How well do first-principles methods describe clinopyroxene LiCrGe2O6 (P21/c)?

Curie-Weiss temperature
- lab: -6.5 K
- calculated, r²SCAN+U: 12 K

Volume
- lab: 10.79 Å³/atom (295 K, diffraction)
- calculated, BLYP: 11.59 Å³/atom
- calculated, PBE0: 10.87 Å³/atom
- calculated, PBE: 11.21 Å³/atom
- calculated, vdW-DF2: 11.7 Å³/atom
- calculated, r²SCAN+rVV10: 10.69 Å³/atom
- calculated, HSE06: 10.88 Å³/atom
- calculated, rev-vdW-DF2: 10.93 Å³/atom
- calculated, vdW-DF-cx: 10.81 Å³/atom
- calculated, r²SCAN+U, at 300 K with vibrations: 10.98 Å³/atom
- calculated, r2SCAN: 10.83 Å³/atom
- calculated, revPBE: 11.55 Å³/atom
- calculated, LDA: 10.33 Å³/atom
- calculated, r²SCAN+D3: 10.69 Å³/atom
- calculated, PBEsol: 10.76 Å³/atom